Simulation summary

Calculations on YTi2Ga2 (I4/mmm, no. 139) with SCAN+rVV10 yield a calculated VBM–CBM gap of 0.00 eV. With HSE06, we obtain for YCuP(11-20) (P-6m2, no. 187) (11.7 Å thick layer) a calculated VBM–CBM gap of 0.00 eV. With PBEsol, we obtain for Sc2PtPd(110) (Fm-3m, no. 225) (13.8 Å thick layer) a calculated VBM–CBM gap of 0.00 eV. With HSE06, we obtain for ScGe2(100) (Cmcm, no. 63) (7.7 Å thick layer) a calculated VBM–CBM gap of 0.00 eV. In experiments on bulk ScGe2 (Cmcm), the band gap is 0 eV (a metal, no gap). Calculations on Ba3Au(11-20) (R-3m, no. 166) (9.2 Å thick layer) with HSE06 yield a calculated VBM–CBM gap of 0.00 eV. With vdW-DF, we obtain for a (100) film of MgAg2Cu (~10 Å slab cut parallel to {110} of the tetragonal parent structure, with Au occupying the outermost Ag sites) a calculated VBM–CBM gap of 0.00 eV. With WC, we obtain for In2GeS(110) (I-42d, no. 122) (6.3 Å thick layer) a calculated VBM–CBM gap of 0.46 eV. With PBEsol, we obtain for Cs2Rb4Au6SbAs3 (Pm) a calculated VBM–CBM gap of 1.07 eV.